At the r2SCAN+rVV10 level, Cs2HfF6 (P-3m1) (remark: without LO-TO splitting) shows a highest phonon wavenumber at q = 0 (without LO–TO splitting) of 586 cm-1.
At the DFT-PBEsol level, orthorhombic potassium niobium oxide (KNbO3) (Pnma) (remark: without LO-TO splitting) shows a highest phonon wavenumber at q = 0 (without LO–TO splitting) of 887 cm-1. Measurements on KNbO3 (orthorhombic perovskite, Amm2) find a highest zone-centre phonon of 602 cm⁻¹ (ceramic, 300 K, Raman scattering).
At the DFT-HSE06 level, delafossite ScAgO2 (remark: without LO-TO splitting) shows a highest phonon wavenumber at q = 0 (without LO–TO splitting) of 643 cm-1.
At the DFT-r2SCAN level, TlCuHfS3 (Cmcm) (remark: without LO-TO splitting) shows a highest phonon wavenumber at q = 0 (without LO–TO splitting) of 347 cm-1.